According to MACE-MPA-0 (machine-learned potential), Pb3MgTeSSe2 (C2/m) (remark: without LO-TO splitting) has a highest zone-center phonon frequency of 271 cm-1.
According to DFT-PBEsol, Pd3Cu2 (R-3m) (remark: without LO-TO splitting) has a highest zone-center phonon frequency of 250 cm-1.
According to DFT-PBEsol, MoVHf2N2 (Amm2) (remark: without LO-TO splitting) has a highest zone-center phonon frequency of 648 cm-1.
According to DFT-PBEsol, RhHfP (Pnma) (remark: without LO-TO splitting) has a highest zone-center phonon frequency of 382 cm-1.
According to DFT-PBEsol, PdIrMnTi (P4_2/mmc) (remark: without LO-TO splitting) has a highest zone-center phonon frequency of 295 cm-1.
At the DFT-PBEsol level, IrK2Br6 (Fm-3m) (remark: without LO-TO splitting) shows a highest zone-center phonon frequency of 234 cm-1. Measurements on it find a highest zone-centre phonon of 233 cm⁻¹ (295 K, infrared spectroscopy).
According to MACE-MPA-0 (machine-learned potential), CdHgZn3O5 (R3m) (remark: without LO-TO splitting) has a highest zone-center phonon frequency of 548 cm-1.
At the SevenNet-l3i5 (machine-learned potential) level, TlGaMn4 (Cmmm) (remark: doubtful: it relaxed to a cell whose proportions differ from the given one's by over 8%; without LO-TO splitting) shows a highest zone-center phonon frequency of 249 cm-1.
According to PET-OMat-S (machine-learned potential), ZrV2N (P4/nmm) (remark: without LO-TO splitting) has a highest zone-center phonon frequency of 509 cm-1.
At the PET-MAD-S 1.6 (machine-learned potential) level, Ta6VRu (I4/mmm) (remark: without LO-TO splitting) shows a highest zone-center phonon frequency of 228 cm-1.
According to DFT-r2SCAN, Pt2CoFe3 (C2/m) (remark: without LO-TO splitting) has a highest zone-center phonon frequency of 253 cm-1.
At the DFT-PBEsol level, LuZn4 (I4/mmm) (remark: without LO-TO splitting) shows a highest zone-center phonon frequency of 269 cm-1.
According to DFT-PBEsol, MnLa2CdO6 (R-3) (remark: without LO-TO splitting) has a highest zone-center phonon frequency of 661 cm-1.
At the PET-OMat-S (machine-learned potential) level, TaGaO4 (Cmmm) (remark: without LO-TO splitting) shows a highest zone-center phonon frequency of 794 cm-1.
At the rVV10 level, C10H12N2 (Cc) (at 2 GPa) (remark: doubtful: the cell isn't fully relaxed; without LO-TO splitting) shows a highest zone-center phonon frequency of 3122 cm-1.
At the MACE-MPA-0 (machine-learned potential) level, Ni5HfSc4 (P4/mmm) (remark: without LO-TO splitting) shows a highest zone-center phonon frequency of 228 cm-1.
According to DFT-PBEsol, M-carbon (C) (C2/m) (remark: without LO-TO splitting) has a highest zone-center phonon frequency of 1391 cm-1. Measurements on C (diamond, Fd-3m) find a highest zone-centre phonon of 1332 cm⁻¹ (single crystal, Raman).
According to PET-OMat-S (machine-learned potential), Al4CoCdO8 (F-43m) (remark: without LO-TO splitting) has a highest zone-center phonon frequency of 797 cm-1.
At the DFT-PBEsol level, WRh3 (Pm-3m) (remark: without LO-TO splitting) shows a highest zone-center phonon frequency of 219 cm-1.
According to DFT-PBEsol, Ag2Ni5Sb (I4/mmm) (remark: without LO-TO splitting) has a highest zone-center phonon frequency of 257 cm-1.
At the DFT-PBEsol level, NbAu (P4/mmm) (remark: without LO-TO splitting) shows a highest zone-center phonon frequency of 189 cm-1.
At the DFT-r2SCAN level, ZnFeMnMo (F-43m) (remark: doubtful; without LO-TO splitting) shows a highest zone-center phonon frequency of 235 cm-1.
At the SevenNet-0 (machine-learned potential) level, MgRuO4 (I41/a) (remark: without LO-TO splitting) shows a highest zone-center phonon frequency of 794 cm-1.
According to r2SCAN+D3(BJ), C10H10Fe (P2_1/c) (at 3 GPa) (remark: without LO-TO splitting) has a highest zone-center phonon frequency of 3293 cm-1. When C10H10Fe (P21/c) at ambient pressure is measured, the highest zone-centre phonon is 3101 cm⁻¹ (single crystal, 295 K, ATR-FTIR).
According to DFT-PBEsol, ZrSiS (P4/nmm) (under biaxial strain of -1% in the (110) plane) (remark: without LO-TO splitting) has a highest zone-center phonon frequency of 388 cm-1. Measurements on unstrained ZrSiS (tetragonal PbFCl-type, P4/nmm) find a highest zone-centre phonon of 347 cm⁻¹ (single crystal, 300 K, Raman spectroscopy).
At the DFT-PBEsol level, Al2Rh3Pt3 (Pmmm) (remark: without LO-TO splitting) shows a highest zone-center phonon frequency of 287 cm-1.
At the EAM (force field) level, W2CoPd4Cu (P4/mmm) (remark: without LO-TO splitting) shows a highest zone-center phonon frequency of 225 cm-1.
According to PET-OMAD-S (machine-learned potential), Zn2AgCu3Si2S8 (C2) (remark: without LO-TO splitting) has a highest zone-center phonon frequency of 506 cm-1.
At the PET-OMAD-S (machine-learned potential) level, AuAgK8Br6 (Immm) (remark: without LO-TO splitting) shows a highest zone-center phonon frequency of 138 cm-1.
According to DFT-PBEsol, Ga5IrU (P4/mmm) (uniaxial [100] strain of +1.5%, laterally clamped) (remark: without LO-TO splitting) has a highest zone-center phonon frequency of 247 cm-1.
According to MACE-MPA-0+D3(BJ) (machine-learned potential), BaAs2Nb2O9 (I4/mmm) (remark: without LO-TO splitting) has a highest zone-center phonon frequency of 887 cm-1.
At the DFT-PBEsol level, Sr3CaSe4 (Pm-3m) (+2.25% shear strain between [110] and [001]) (remark: without LO-TO splitting) shows a highest zone-center phonon frequency of 161 cm-1.